Simulation summary

At the r²SCAN+rVV10 level, trigonal Al2 Te5 Ti1 (space group P3m1) shows a formation enthalpy of -0.59 eV atom⁻¹. According to r²SCAN, orthorhombic Cr2 Ge4 Sc2 V1 (space group Pnma) has a net magnetic moment μ of 0.00 μB/atom. According to r²SCAN+rVV10, FeSc2TaS6 (space group F222) has a formation enthalpy of -1.48 eV atom⁻¹. At the r²SCAN level, triclinic Ba5 Tb1 Te3 (space group P-1) shows a crystallographic density D_x of 4.75 g cm⁻³, an energy relative to competing phases of 36 meV atom⁻¹ and a DOS at E_F of 0.35 per eV per atom. At the r²SCAN level, orthorhombic O5 Ti1 Zn3 (space group Pmma) shows a net magnetic moment μ of 0.00 μB/atom. At the r²SCAN level, orthorhombic As3 Cu2 Sr1 Ta1 (space group Cmce) shows a volume of 22.5 Å^3/atom. At the constrained RPA (on r²SCAN's bands without spin) level, orthorhombic Nb1 Se3 Sr1 (space group Pnma) shows a constrained-RPA Hund's rule coupling in the frontier d manifold of 0.20 eV, an interionic electron-transfer cost normalised to the hopping-induced spread of the orbitals of 0.46, a cRPA U/W ratio of the frontier d bands of 0.63 and a Hubbard parameter U of the frontier d bands in the constrained random-phase approximation of 1.3 eV. At the r²SCAN+U level, monoclinic Ga1 In1 Ni2 O5 (space group P2) shows a net magnetic moment μ of 0.11 μB/atom. At the r²SCAN level, orthorhombic O8 Ru3 W1 (space group Immm) shows a formation enthalpy of -1.48 eV atom⁻¹. According to HSE, trigonal Cr4 Cu1 S8 V1 (space group P3m1) has a computed band gap of 1.06 eV. At the r²SCAN level, Co3Pt7 (space group C2/m) shows a formation enthalpy of -0.12 eV atom⁻¹. At the r²SCAN with spin-orbit coupling in second variation level, cubic Fe1 W1 (space group Pm-3m) shows a r2SCAN orbital moment on the atom with the largest magnetic moment of 0.117 μB. At the r²SCAN level, Cu2ZnO4 (space group Fd-3m) shows a volume of 10.1 Å^3/atom. At the r²SCAN+U level, tetragonal Ba1 Cu2 O3 (space group P43212) shows a crystallographic density D_x of 6.25 g cm⁻³ and an energy relative to competing phases of 27 meV atom⁻¹. At the r²SCAN level, tetragonal Ag1 Cr1 In8 (space group P4mm) shows a net magnetic moment μ of 0.00 μB/atom. At the HSE level, kesterite-type Cu2ZnGeS4 shows a computed smallest direct gap of 1.91 eV. As measured, Cu2ZnGeS4 (I-4) has a band gap of 2.25 eV (single crystal, spectroscopic ellipsometry at room temperature).